Calculated properties

We ran PET-OMAD-S (machine-learned potential) on monoclinic CaZnP in C2/m, monoclinic and found that its cell volume per atom is 21 Å3/atom.
We ran r2SCAN meta-GGA on monoclinic Co2Ni4Cu3Pt in C2, monoclinic and found that its cell volume per atom is 11 Å3/atom.
We ran DFT (PBEsol) on hexagonal SrPd2Ga in P63/mmc, hexagonal and found that its cell volume per atom is 21 Å3/atom.
We ran r2SCAN meta-GGA on monoclinic La4NiPd3Zn2 in Cm, monoclinic and found that its cell volume per atom is 22 Å3/atom.
We ran HSE06 hybrid DFT on orthorhombic ordered Sn0.25Ge0.75Se0.75S0.25 in Amm2, orthorhombic and found that its cell volume per atom is 23 Å3/atom.
When tetragonal Sc2MoO6 in P42/mnm, tetragonal is calculated with HSE06 hybrid DFT, the cell volume per atom is 12 Å3/atom.
When rhombohedral Na3MoO3F3 in R3, rhombohedral is calculated with CHGNet 0.3.0 (machine-learned potential), the cell volume per atom is 14 Å3/atom. Experiment gives Na3MoO3F3 (R3) a volume of 13.31 Å³/atom (diffraction).
We ran DFT (PBEsol) on orthorhombic WRh2 in Fmmm, orthorhombic (remark: doubtful: it relaxed to a cell whose proportions differ from the given one's by over 8%) and found that its cell volume per atom is 14 Å3/atom.
We ran SevenNet-l3i5 (machine-learned potential) on monoclinic Ca4LaY3Ir4Zn4 in C2, monoclinic and found that its cell volume per atom is 24 Å3/atom.
We ran DFT (PBEsol) on orthorhombic Cu2ScAlSe4 in Fmm2, orthorhombic and found that its cell volume per atom is 22 Å3/atom.
We ran DFT (PBEsol) on ZrCoZn in P21/m and found that its cell volume per atom is 15 Å3/atom.
We ran r2SCAN+D3(BJ) on orthorhombic MoReS3Te in Pmn21, orthorhombic and found that its cell volume per atom is 19 Å3/atom.
We ran vdW-DF3-opt1 on tetragonal La4PSe3 in I4/mmm, tetragonal and found that its cell volume per atom is 27 Å3/atom.
We ran MACE-MPA-0 (machine-learned potential) on hexagonal Zr3In in P63/mmc, hexagonal and found that its cell volume per atom is 22 Å3/atom. Experimentally, Zr3In (Pm-3m) has a volume of 22.18 Å³/atom (diffraction).
We ran DFT (PBEsol) on monoclinic ordered In0.25Al0.75P0.75Sb0.25 in Cm, monoclinic and found that its cell volume per atom is 24 Å3/atom.
When rhombohedral K3Au3As2 in R-3m, rhombohedral is calculated with r2SCAN meta-GGA, the cell volume per atom is 28 Å3/atom.
When InGa2Al2N5 in I4mm is calculated with HSE06 hybrid DFT, the cell volume per atom is 10 Å3/atom.
We ran MACE-MPA-0+D3(BJ) (machine-learned potential) on cubic Rb3AsS4 in I-43m, cubic and found that its cell volume per atom is 31 Å3/atom.
When Pd3Te2Se2 in Cm is calculated with r2SCAN meta-GGA, the cell volume per atom is 22 Å3/atom.
When Pb4MgSe3S2 in P1 is calculated with PET-MAD-S 1.6 (machine-learned potential), the cell volume per atom is 27 Å3/atom.
When hexagonal Y6GaAs2 in P-62m, hexagonal is calculated with r2SCAN meta-GGA, the cell volume per atom is 26 Å3/atom.
When Te2BiAsCl2 in Cm is calculated with HSE06+D3, the cell volume per atom is 31 Å3/atom.
When SrLaZn2Si2 in P-3m1 is calculated with r2SCAN meta-GGA, the cell volume per atom is 23 Å3/atom.
When orthorhombic Cd3SnS2Se2 in Pmm2, orthorhombic is calculated with DFT (PBEsol), the cell volume per atom is 22 Å3/atom.